Simulation summary

Formula; Space group; System; Theory; Computed E_gap [eV]; observed
Cd4HgTe5; I-4; (100) surface, 20.5 Å film; PBE0@PBE; 1.97; bulk Cd4HgTe5 (alloy, F-43m): band gap = 1.05 eV (300 K, optical transmission)
In2GaP2As; Imm2; (010) surface, 6.1 Å film; r2SCAN; 0.78; -
Pt2Al3; P-3m1; (10-10) surface, 3.7 Å film; PBE; 0.00; -
In3GaAlSb5; R3m; -; PBEsol; 0.00; -
TiSiO4; Cmmm; (010) facet, slab thickness = 9.5 Å; HSEsol; 1.94; -
TiVSi2; Immm; (100) surface, 6.8 Å film; PBEsol; 0.00; -
RbO; Immm; -; WC; 1.91; -
ordered CdS0.4Se0.2Te0.4; R3m; (11-20) facet, slab thickness = 4.3 Å; PBEsol; 2.03; -
PdAuSn8; C222; (100) surface, 6.6 Å film; PBE; 0.00; -
In2Ga3AlAs6; Cm; -; HSE06@PBE; 0.92; -
anatase-type ZrO2; -; (110) facet, slab thickness = 5.6 Å; HSE06@PBE; 5.82; bulk ZrO2 (P21/c): band gap = 5.5 eV
ordered Ta0.5Nb0.5WSe0.5S3.5; Pm; -; r²SCAN+D3(BJ); 0.00; -